First-principles data

Crystal & Symmetry & Case & Functional & Result & experiment \\
\hline
KLaTe2 & P63/mmc, No. 194 & - & DFT-PBE & calculated least direct gap 2.04 eV & - \\
ZnBe2Mn2S5 & P3m1, No. 156 & - & r2SCAN+rVV10 & largest atomic moment 4.00 μB; magnetisation 0.00 T; lead of parallel spins over the best other order -243 meV per magnetic atom & - \\
LiCdI3 & P3m1, No. 156 & - & r2SCAN+rVV10 & density 4.84 g/cm³; energy above competing phases 46 meV/atom; cohesive energy 2.39 eV/atom & - \\
Cu2Mn3O8 & C2/m, No. 12 & - & PBE+U & calculated band gap 0.0 eV & - \\
Sc3Ti2Ir3 & P63/mcm, No. 193 & - & DFT (r2SCAN) & volume 18 Å³/atom & - \\
AgInS2 & I-4m2 & - & DFT-PBE & calculated least direct gap 2.44 eV & AgInS2 (chalcopyrite, I-42d): band gap = 1.9 eV \\
SrAlSiN3 & P21 & - & an optimally tuned hybrid with spin-orbit coupling & calculated band gap 5.2 eV & - \\
BaN2 & Pa-3, No. 205 & - & DFT-PBE & density 4.43 g/cm³; energy above competing phases 215 meV/atom; cohesive energy 4.46 eV/atom & - \\
open-framework Si (Si24) & - & - & DFT (r2SCAN) & volume 22 Å³/atom & Si (Fd-3m): volume = 20.02 Å³/atom (300 K, diffraction) \\
ZrCuSiAs-type LaZnAsO & - & gap: G0W0, wavelength: 808, thickness: 500 & r2SCAN with independent particles and G0W0's gap, at long wavelengths & long-wave refractive index by independent particles 2.87; long-wave birefringence by independent particles 0.169 & - \\
BeNi2OF4 & I41/amd & - & r2SCAN+U & net moment 0.5 μB/atom & - \\
Rb2TeO4 & I-4 & - & hybrid DFT (HSE06) & calculated band gap 4.7 eV & - \\
Ti2W2N3 & R-3m, No. 166 & - & DFT (r2SCAN) & net moment 0.0 μB/atom & - \\
CeIr4Al4 & P4/nmm, No. 129 & - & DFT (r2SCAN) & volume 16 Å³/atom & - \\
ScCo4Pd & F-43m, No. 216 & - & DFT (r2SCAN) & density 8.23 g/cm³; energy above competing phases 90 meV/atom; cohesive energy 4.72 eV/atom; states at Fermi level 0.92 per eV per atom & - \\
Cr2BPS6 & R3, No. 146 & - & DFT-PBE & volume 21 Å³/atom & - \\
Ca2TaVO6 & P21/m, No. 11 & - & r2SCAN+U & largest atomic moment 1.52 μB; magnetisation 0.00 T; lead of parallel spins over the best other order -5 meV per magnetic atom & - \\
KBaBiCl6 & P-31c & - & r2SCAN+rVV10 & density 3.33 g/cm³; energy above competing phases 113 meV/atom; cohesive energy 3.50 eV/atom & - \\
CoMnF4 & I41md, No. 109 & - & r2SCAN+U & largest atomic moment 4.23 μB; magnetisation 0.00 T; lead of parallel spins over the best other order -20 meV per magnetic atom & - \\
BaTe3 & P-421m, No. 113 & - & HSEsol & net moment 0.0 μB/atom & - \\
WSeS & R3m, No. 160 & - & vdW-DF-cx & volume 19 Å³/atom & - \\
K2Mn(BO3)2 & R-3m, No. 166 & - & DFT (r2SCAN) & net moment 0.0 μB/atom & - \\
CoNbI6 & Pc, No. 7 & - & r2SCAN+U+rVV10 & density 5.06 g/cm³; energy above competing phases 33 meV/atom & - \\
MnCoSb & P-43m, No. 215 & - & DFT (r2SCAN) & density 7.75 g/cm³; energy above competing phases 33 meV/atom; cohesive energy 3.66 eV/atom; states at Fermi level 0.44 per eV per atom & - \\